Calculations on a freestanding sheet of zirconium ditelluride with LDA yield a mean density of states in a window of roughly ±0.2 eV centred on EF of 0.342 states/eV per atom. Calculations on nickel antimonide (#225) with PBEsol yield a mean density of states in a window of roughly ±0.2 eV centred on EF of 0.664 states/eV per atom, a mean Fermi speed of 8.443 10⁵ m/s and a relative energy vs. the P63/mmc polymorph of 318.9 meV/atom. With PBEsol, we obtain for a sheet of Bi2SeTe2 a CBM depth below vacuum of 4.59 eV. Calculations on W3MoSe4Te3S (Pm) with HSE06 yield a computed lowest direct bandgap of 1.249 eV. Calculations on Cs3Cl2Br (#164) with GW (G0W0 from PBE) yield a computed lowest direct bandgap of 7.133 eV. Calculations on GeSi2N4 (#9) with PBE+D3(BJ) yield a computed bandgap of 3.27 eV. With r2SCAN, we obtain for Sr2ZrTiO6 (I4/m) (-1% uniaxial strain along [001]) a static k value of 80.8. Calculations on Rh2NiCu (Cm) (-0.75% uniaxial strain along [100]) with optB88-vdW yield a mean density of states in a window of roughly ±0.2 eV centred on EF of 1.395 states/eV per atom and a mean Fermi speed of 2.106 10⁵ m/s. Calculations on PZO (#38) with LDA yield a volume per atom of 14.1 Å³ per atom. Experimentally, it has a volume of 14.36 Å³/atom (diffraction). With PBE, we obtain for MnVO4 (P21/c) (+0.8% biaxial strain in the (010) plane) an a-axis length of 5.403 Å, a lattice parameter b of 4.494 Å, a c-axis length of 5.440 Å, a D_calc of 4.718 g/cm³, a mean NN distance of 1.898 Å and a shortest O–neighbor distance in the first coordination shell of 1.879 Å. Calculations on In2GaAsSb2 (#156) with r²SCAN+D4 yield an enthalpy of formation of -0.24 eV/atom. With r2SCAN, we obtain for Li5VO4F (#8) a largest on-site spin moment of 0.930 μB.